First-principles data

According to PET-OMAD-S (machine-learned potential), rhombohedral Pb₃CdSSe₃ in R3m, No. 160 (+2% biaxial strain in the (0001) plane) has a strain energy of 4.222 meV atom⁻¹ and a mean in-plane stress (negative in compression) of 1.265 GPa. At the r²SCAN+D4 level, trigonal Mg₂ZnO₃ in P-3m1, No. 164 (-1.2% biaxial strain in the (0001) plane) shows a mean atomic volume of 9.2 Å^3/atom. According to DFT-PBE, rhombohedral ordered PbTe₀.₅S₀.₅ in R-3m, No. 166 has a formation energy per atom of -0.46 eV/atom. At the PW91 level, orthorhombic Mn₂CoNi in Pmmm, No. 47 (at 12 GPa) shows a magnetic moment per atom of 0.00 μB/atom. According to DFT-PBEsol, monoclinic Ga₅AlP₄As₂ in Cm, No. 8 has a polycrystalline longitudinal elastic wave velocity vl of 5.807 km/s, a transverse acoustic velocity vT in polycrystalline form of 3.364 km/s and a Debye characteristic temperature from elastic data of 403.1 K. At the DFT-PBE level, orthorhombic GaAl₂N₃ in Cmc2₁, No. 36 (on the lattice of InAl2N3) shows a lowest zone-center optical phonon frequency (negative if imaginary) of 171.0 cm-1, an average electronic part of the relative permittivity of 5.301 and a long-wavelength refractive index n∞ averaged over polarisation directions of 2.302. When GaAl2N3 (alloy, P63mc) is measured, the refractive index is 2.176 (film, in the basal plane, prism coupling at 632.8 nm). According to MACE-MPA-0 (machine-learned potential), tetragonal Cs₃NbO₈ in I-42m, No. 121 has a lowest zone-center optical phonon frequency (negative if imaginary) of 49.50 cm-1. According to HSE06@PBE, monoclinic HfSiO₄ in P2, No. 3 (+3% shear strain between [001] and [010]) has a calculated band gap of 6.48 eV. In experiments on unstrained HfSiO4 (amorphous), the band gap is 6.0 eV. At the DFT-PBE level, a two-dimensional structure of SnSSe shows a unit-cell parameter a of 3.781 Å, a b-axis lattice constant of 19.60 Å, an average nearest-neighbour interatomic distance of 2.641 Å and a vertical distance between the top and bottom atoms of 3.303 Å. At the DFT-PBE level, a two-dimensional structure of NbSe₂ (+1.2% biaxial strain in its plane) shows a work function Φ of 5.56 eV. At the HSEsol level, a two-dimensional structure of Ti₃SnS₈ (on the lattice of Zr3SnS8) shows a calculated lowest direct bandgap of 0.507 eV. According to DFT-PBEsol, trigonal InGaNAs in P3m1, No. 156 has a mean atomic volume of 18.9 Å^3/atom. At the CHGNet 0.3.0 (machine-learned potential) level, tetragonal ZrTi₃NbN₅ in I4mm, No. 107 (+1.2% biaxial strain in the (001) plane) shows a strain energy of 2.832 meV atom⁻¹ and a mean in-plane stress (negative in compression) of 3.606 GPa. According to DFT-PBEsol, rhombohedral Sn₃PtS₈ in R-3m, No. 166 (-0.8% biaxial strain in the (0001) plane) has an εzz (z normal to the (0001) plane) of 0.317 %. According to PET-OMat-S (machine-learned potential), NbTi2MoN4 in P4/mmm has a mean atomic volume of 10.2 Å^3/atom. At the DFT (r2SCAN) level, rock-salt MgO shows an average electronic part of the relative permittivity of 2.997. Experiment gives it an electronic permittivity of 2.964 (cubic). At the DFT-PBEsol level, cubic ordered Si₀.₅Sn₀.₅ in Fm-3m, No. 225 (remark: doubtful: the k-mesh, or the interpolation on it, may be too coarse) shows a DOS within ~0.2 eV of EF of 0.523 states/eV per atom and an average vF of 12.95 10⁵ m/s. At the SevenNet-0 (machine-learned potential) level, La2RuAlO6 in I4/m shows a mean atomic volume of 12.0 Å^3/atom. According to PET-OMat-S+D3(BJ) (machine-learned potential), trigonal ZrSnS₃Se in P3m1, No. 156 (-1.5% uniaxial strain along [1-100]) has a strain energy of 1.879 meV atom⁻¹ and an axial stress under uniaxial loading (tensile positive) of -1.750 GPa. According to DFT-PBEsol, rhombohedral YInO₃ in R3c, No. 161 has a harmonic average of the effective mass of holes over crystal directions of 2.011 m_e, a G_VRH of 57.04 GPa, a Young's modulus (Voigt–Reuss–Hill average) of 151.8 GPa, a single-crystal elastic constant C11 of 259.1 GPa and a single-crystal elastic constant C12 of 144.9 GPa. At the DFT-PBEsol level, monoclinic AgS in C2/c, No. 15 (-0.8% biaxial strain in the (001) plane) shows a unit-cell parameter a of 6.006 Å, a b-axis lattice constant of 4.195 Å, a c-axis lattice parameter of 6.253 Å, a crystal density of 6.155 g/cc, an average nearest-neighbour interatomic distance of 2.412 Å and a min. S–1NN distance of 2.412 Å. At the MACE-MPA-0 (machine-learned potential) level, monoclinic Hf₄AgCu in C2/m, No. 12 (-3% uniaxial strain along [001]) shows a strain energy of 7.520 meV atom⁻¹ and an axial stress under uniaxial loading (tensile positive) of -4.041 GPa. According to DFT (r2SCAN), RuSn2 in I4/mcm has a DOS within ~0.2 eV of EF of 0.595 states/eV per atom. At the DFT-PBEsol level, monoclinic Nb₂Se₅ in C2/m, No. 12 shows a mean atomic volume of 28.0 Å^3/atom.